Calculated properties

Formula, Space group, Method, Remark, Result, observed
YBi(AsO4)2, I-4m2, DFT-HSE06, -, ε∞ 3.70; index of refraction 1.92; linear birefringence 0.114; electronic zero-frequency reflectivity R(0) 0.100; high-frequency polarizability α∞ 18.5 Å³ per formula unit, -
barium magnesium selenide (BaMgSe2), "Cmcm, No. 63", DFT-HSE06, -, ε∞ 4.87; index of refraction 2.21; linear birefringence 0.028; electronic zero-frequency reflectivity R(0) 0.142; high-frequency polarizability α∞ 15.8 Å³ per formula unit, -
cesium manganese arsenide (CsMnAs), "P4/nmm, No. 129", r2SCAN+rVV10 and HSE06, -, ε∞ 7.07; ionic part of the relative permittivity 3.26; index of refraction 2.66; linear birefringence 0.405; electronic zero-frequency reflectivity R(0) 0.206; high-frequency polarizability α∞ 13.5 Å³ per formula unit, -
calcium vanadium oxide (Ca5VO6), "C2/m, No. 12", DFT-HSE06, -, ε∞ 3.65; index of refraction 1.91; linear birefringence 0.005; electronic zero-frequency reflectivity R(0) 0.098; high-frequency polarizability α∞ 17.5 Å³ per formula unit, -
BaBAsS4, "Pnma, No. 62", r2SCAN and r2SCAN+rVV10, -, ε∞ 5.04; ionic part of the relative permittivity 5.72; index of refraction 2.25; linear birefringence 0.499; electronic zero-frequency reflectivity R(0) 0.147; high-frequency polarizability α∞ 23.6 Å³ per formula unit, -
layered perovskite Na2La2Ti3O10, -, DFT-r2SCAN, -, ε∞ 4.64; ionic part of the relative permittivity 119; index of refraction 2.15; linear birefringence 0.164; electronic zero-frequency reflectivity R(0) 0.134; high-frequency polarizability α∞ 27.6 Å³ per formula unit, -
technetium tribromide, "Pmmn, No. 59", r2SCAN+rVV10 and PBEsol+U, -, ε∞ 5.37; ionic part of the relative permittivity 0.69; index of refraction 2.32; linear birefringence 0.584; electronic zero-frequency reflectivity R(0) 0.158; high-frequency polarizability α∞ 15.4 Å³ per formula unit, -
yttrium aluminum oxide (Y3AlO6), "Cmc2_1, No. 36", DFT-HSE06, -, ε∞ 3.52; index of refraction 1.88; linear birefringence 0.020; electronic zero-frequency reflectivity R(0) 0.093; high-frequency polarizability α∞ 14.2 Å³ per formula unit, -
Sc2Ge2O7, Fd-3m, DFT-HSE06, -, ε∞ 4.08; index of refraction 2.02; linear birefringence 0.000; electronic zero-frequency reflectivity R(0) 0.114; high-frequency polarizability α∞ 13.4 Å³ per formula unit, Sc2Ge2O7 (C2/m): refractive index = 1.847
cesium lithium bromide (CsLiBr2), "P4/nmm, No. 129", r2SCAN and r2SCAN+rVV10, -, ε∞ 2.80; ionic part of the relative permittivity 3.83; index of refraction 1.67; linear birefringence 0.022; electronic zero-frequency reflectivity R(0) 0.063; high-frequency polarizability α∞ 11.5 Å³ per formula unit, -
yttrium carbonate, "I2_13, No. 199", DFT-r2SCAN, -, ε∞ 2.65; ionic part of the relative permittivity 4.70; index of refraction 1.63; linear birefringence 0.000; electronic zero-frequency reflectivity R(0) 0.057; high-frequency polarizability α∞ 16.1 Å³ per formula unit, -
TlNbOBr4, C2, DFT-HSE06, -, ε∞ 4.90; index of refraction 2.21; linear birefringence 0.311; electronic zero-frequency reflectivity R(0) 0.142; high-frequency polarizability α∞ 25.5 Å³ per formula unit, -
SRO, "P6_3mc, No. 186", PBEsol+U, has imaginary modes, ε∞ 7.62; index of refraction 2.76; linear birefringence 1.613; electronic zero-frequency reflectivity R(0) 0.219; high-frequency polarizability α∞ 11.2 Å³ per formula unit; largest ωLO among the polar modes 695 cm⁻¹, -
FeC4O4·2H2O, "R-3, No. 148", r2SCAN+U+rVV10 and HSE06, -, ε∞ 2.58; ionic part of the relative permittivity 1.64; index of refraction 1.61; linear birefringence 0.008; electronic zero-frequency reflectivity R(0) 0.054; high-frequency polarizability α∞ 15.0 Å³ per formula unit, -
K2Au2P2Se6, "C2/m, No. 12", DFT-HSE06, -, ε∞ 5.81; index of refraction 2.41; linear birefringence 0.123; electronic zero-frequency reflectivity R(0) 0.171; high-frequency polarizability α∞ 47.0 Å³ per formula unit, -
Pb3O2I2, "Pnma, No. 62", r2SCAN and r2SCAN+rVV10, -, ε∞ 5.86; ionic part of the relative permittivity 11.9; index of refraction 2.42; linear birefringence 0.038; electronic zero-frequency reflectivity R(0) 0.172; high-frequency polarizability α∞ 29.4 Å³ per formula unit, -
MgMoO4, C2/c, r2SCAN and r2SCAN+rVV10, -, ε∞ 3.84; ionic part of the relative permittivity 6.59; index of refraction 1.96; linear birefringence 0.175; electronic zero-frequency reflectivity R(0) 0.105; high-frequency polarizability α∞ 8.09 Å³ per formula unit, "MgMoO4 (C2/m): refractive index = 1.84 (powder, at 589 nm, greatest principal value, grain immersion in white light)"
nickel manganese tin oxide (NiMn2SnO6), "P1, No. 1", r2SCAN+U and HSE06, -, ε∞ 5.31; ionic part of the relative permittivity 7.01; index of refraction 2.30; linear birefringence 0.194; electronic zero-frequency reflectivity R(0) 0.156; high-frequency polarizability α∞ 15.1 Å³ per formula unit, -
LaGa3(BO3)4, "R32, No. 155", DFT-r2SCAN, -, ε∞ 3.40; index of refraction 1.84; linear birefringence 0.087; electronic zero-frequency reflectivity R(0) 0.088; high-frequency polarizability α∞ 21.0 Å³ per formula unit; largest ωLO among the polar modes 1446 cm⁻¹, -
SrGe2O5, "Cmce, No. 64", DFT-HSE06, -, ε∞ 3.48; index of refraction 1.87; linear birefringence 0.072; electronic zero-frequency reflectivity R(0) 0.091; high-frequency polarizability α∞ 9.89 Å³ per formula unit, -
monoclinic GaAlO3, C2/m, DFT-r2SCAN, -, ε∞ 3.34; ionic part of the relative permittivity 6.22; index of refraction 1.83; linear birefringence 0.046; electronic zero-frequency reflectivity R(0) 0.086; high-frequency polarizability α∞ 5.14 Å³ per formula unit, -
BaNbO2N, "P4mm, No. 99", DFT-HSE06, -, ε∞ 5.04; index of refraction 2.24; linear birefringence 0.070; electronic zero-frequency reflectivity R(0) 0.147; high-frequency polarizability α∞ 10.0 Å³ per formula unit, -
Ca2GaSbO6, "P2_1/c, No. 14", DFT-r2SCAN, -, ε∞ 3.92; ionic part of the relative permittivity 12.0; index of refraction 1.98; linear birefringence 0.010; electronic zero-frequency reflectivity R(0) 0.108; high-frequency polarizability α∞ 13.5 Å³ per formula unit, -
PbCl2-type stannous chloride, -, DFT-HSE06, -, ε∞ 4.55; index of refraction 2.13; linear birefringence 0.192; electronic zero-frequency reflectivity R(0) 0.131; high-frequency polarizability α∞ 10.2 Å³ per formula unit, -
Ti(IO3)4, P-1, DFT-r2SCAN, -, ε∞ 4.54; ionic part of the relative permittivity 24.4; index of refraction 2.13; linear birefringence 0.252; electronic zero-frequency reflectivity R(0) 0.131; high-frequency polarizability α∞ 33.7 Å³ per formula unit, -
magnesium mercury sulfide (MgHgS2), "P-4m2, No. 115", DFT-r2SCAN, -, ε∞ 5.64; ionic part of the relative permittivity 6.58; index of refraction 2.37; linear birefringence 0.077; electronic zero-frequency reflectivity R(0) 0.166; high-frequency polarizability α∞ 14.1 Å³ per formula unit, -
monazite-type strontium selenate, -, DFT-r2SCAN, -, ε∞ 2.85; ionic part of the relative permittivity 5.36; index of refraction 1.69; linear birefringence 0.046; electronic zero-frequency reflectivity R(0) 0.066; high-frequency polarizability α∞ 7.96 Å³ per formula unit, -
barium gadolinium nickel oxide (BaGd2NiO5), "Immm, No. 71", DFT-HSE06, -, ε∞ 4.24; index of refraction 2.06; linear birefringence 0.041; electronic zero-frequency reflectivity R(0) 0.120; high-frequency polarizability α∞ 15.7 Å³ per formula unit, -
Sr3Fe3SbSi2O14, "P321, No. 150", DFT-HSE06, -, ε∞ 3.33; index of refraction 1.82; linear birefringence 0.043; electronic zero-frequency reflectivity R(0) 0.085; high-frequency polarizability α∞ 32.4 Å³ per formula unit, -
magnesium molybdenum nitride (Mg3MoN4), "Pmn2_1, No. 31", DFT-HSE06, -, ε∞ 4.73; index of refraction 2.17; linear birefringence 0.077; electronic zero-frequency reflectivity R(0) 0.137; high-frequency polarizability α∞ 13.5 Å³ per formula unit, -
tin monoxide, "Pbcm, No. 57", r2SCAN and r2SCAN+rVV10, has imaginary modes, ε∞ 6.81; index of refraction 2.61; linear birefringence 0.178; electronic zero-frequency reflectivity R(0) 0.199; high-frequency polarizability α∞ 5.58 Å³ per formula unit; largest ωLO among the polar modes 584 cm⁻¹, SnO (P4/nmm): refractive index = 2.78 (at 589 nm)
double perovskite barium ytterbium niobate, -, r2SCAN and HSE06, has imaginary modes, ε∞ 4.27; index of refraction 2.07; linear birefringence 0.000; electronic zero-frequency reflectivity R(0) 0.121; high-frequency polarizability α∞ 18.4 Å³ per formula unit; largest ωLO among the polar modes 715 cm⁻¹, -